MACE-MPA-0 (machine-learned potential) predicts that Sr₂ScNbO₆ (space group #12) has a lowest q = 0 optical phonon frequency ν_opt (minus sign if imaginary) of 62.95 cm⁻¹. DFT (PBEsol) predicts that BaSrAgZn (space group #160) has an atomic volume of 36 A^3/atom. SOGGA gives Lu3Zr (space group Pm-3m) an atomic volume of 26 A^3/atom. PET-MAD-S 1.6 (machine-learned potential) gives SnGe₃Si₆ (space group #44) (-3% (100) biaxial strain) (remark: without LO-TO splitting) an ω_max(Γ) of 522 cm⁻¹. hybrid DFT (HSE06) gives AgInSiSe₄ (space group #82) a computed direct gap Eg,dir of 2.298 eV. Measurements on GaN (P63mc) find a band gap of 3.44 eV (hexagonal, 298 K). PBEsol+D3(BJ) gives gallium mononitride a computed E_gap of 1.9 eV. r2SCAN+SOC gives Z-phase TaCrN (+0.5% (100) biaxial strain) a mean density of states in a window of roughly ±0.2 eV centred on EF of 0.339 states/eV per atom, a strain energy Es of 0.998 meV/atom and an average in-plane stress (tensile positive) of 2.863 GPa. PET-OMat-S (machine-learned potential) gives MgZn₄SSe₄ (space group #160) a Hill shear modulus of 25.24 GPa, an isotropic Young's modulus in the Voigt–Reuss–Hill (VRH) scheme of 65.62 GPa, an elastic tensor component C11 of 94.18 GPa, an elastic tensor component C12 of 36.87 GPa, an elastic tensor component C13 of 31.31 GPa and an elastic tensor component C33 of 105.0 GPa. DFT (PBEsol) predicts that MgCd4ZnSe6 (space group P3m1) has an elastic tensor component C13 of 37.35 GPa, an elastic tensor component C33 of 88.21 GPa, an elastic tensor component C44 of 13.61 GPa, a polycrystalline Poisson's ratio ν (Hill average) of 0.362, a longitudinal wave speed cL in a polycrystal of 3.748 km/s and a transverse sound velocity vt of the polycrystalline aggregate of 1.745 km/s. In experiments on IrGe (Pnma), the volume is 15.37 Å³/atom (diffraction). DFT (r2SCAN) gives IrGe (space group #198) an atomic volume of 15 A^3/atom. PET-MAD-S 1.6+D3(BJ) (machine-learned potential) predicts that Sc₂H₂ClBr₃ (space group #156) has a B0 of 36 GPa. PET-MAD-S 1.6 (machine-learned potential) predicts that BaLaCuSe₃ (space group #63) has an atomic volume of 28 A^3/atom.